Computed values

paraelectric LiNbO3 [R-3c] by r²SCAN -> formation energy from the elements -2.76 eV per atom [experiment: LiNbO3 (rhombohedral, R3c): formation enthalpy = -1342 kJ/mol (powder, 298 K, oxide melt solution calorimetry with thermochemical cycle)]
Ba3SrN2F2 [R3m, rhombohedral] by r²SCAN -> formation energy from the elements -1.98 eV per atom